First-principles data

When MoWVReTe<sub>8</sub> [Cm, #8] is calculated with hybrid DFT (HSE06), the calculated VBM–CBM gap is 0.9 eV. We ran hybrid DFT (HSE06) on the Y-Rh-Cd compound YRhCd<sub>4</sub> [F-43m, #216] (remark: doubtful: the gap is so narrow that the bands may be crossed or inverted) and found that its calculated VBM–CBM gap is 0.1 eV. We ran hybrid DFT (HSE06) on CaAuGa [C2/m] and found that its calculated VBM–CBM gap is 0.0 eV. When Ba<sub>2</sub>La<sub>4</sub>As<sub>3</sub>N<sub>2</sub> [I4/mmm, #139] is calculated with hybrid DFT (HSE06), the calculated VBM–CBM gap is 0.0 eV. When Si<sub>4</sub>C (110) [I4<sub>1</sub>/amd, #141] (9.9 Å film) is calculated with DFT (r2SCAN), the calculated VBM–CBM gap is 0.0 eV. Experiment gives Si0.8C0.2 (alloy, amorphous) a band gap of 2.0 eV (film, plasma-deposited from SiH4 and C2H4). When the Ti-Nb-Ta-Mo compound TiNbTa<sub>8</sub>Mo<sub>2</sub> [P-1, #2] is calculated with hybrid DFT (HSE06), the calculated VBM–CBM gap is 0.0 eV. When the (010) surface of Y-Fe-Ir-Ga compound Y<sub>2</sub>FeIrGa<sub>4</sub> [Amm2, #38] (8.4 Å film) is calculated with HISS (remark: not the ground state), the calculated VBM–CBM gap is 0.0 eV. When the (100) surface of Cd4SnSe5 [I4/mmm] (8.0 Å film) is calculated with EV93, the calculated VBM–CBM gap is 1.3 eV. When the (10-11) surface of Hf-Zr compound HfZr<sub>2</sub> [P6/mmm, #191] (10.0 Å film) is calculated with MGGAC, the calculated VBM–CBM gap is 0.0 eV. In experiments on bulk HfZr2 (phase not stated), the band gap is 0 eV (a metal, no gap). When Ta2NbWRu2 [Cmmm] is calculated with HISS, the calculated VBM–CBM gap is 0.0 eV. When hafnium zirconium ruthenium sulfide (Hf<sub>3</sub>Zr<sub>3</sub>RuS) [P1, #1] is calculated with r²SCAN+SOC, the calculated VBM–CBM gap is 0.0 eV. We ran M08-SO on yttrium cesium selenide (YCsSe<sub>2</sub>) [R-3m, #166] and found that its calculated VBM–CBM gap is 4.4 eV. We ran hybrid DFT (HSE06) on the (010) surface of La-Zn-Al compound LaZnAl [Pnma, #62] (9.3 Å film) and found that its calculated VBM–CBM gap is 0.0 eV. We ran DFT (r2SCAN) on Cs<sub>2</sub>SnCl<sub>2</sub>I<sub>2</sub> (100) [I4/mmm, #139] (11.1 Å film) and found that its calculated VBM–CBM gap is 2.5 eV. Experimentally, bulk Cs2SnCl2I2 (I4/mmm) has an optical gap of 2.62 eV. When the (11-20) surface of magnesium sulfide (MgS<sub>2</sub>) [R-3m, #166] (3.9 Å film) is calculated with DFT-LDA, the calculated VBM–CBM gap is 1.5 eV. When the (10-10) surface of Au-Ni-Bi compound AuNiBi<sub>2</sub> [P-3m1, #164] (7.5 Å film) is calculated with DFT (PBEsol), the calculated VBM–CBM gap is 0.0 eV.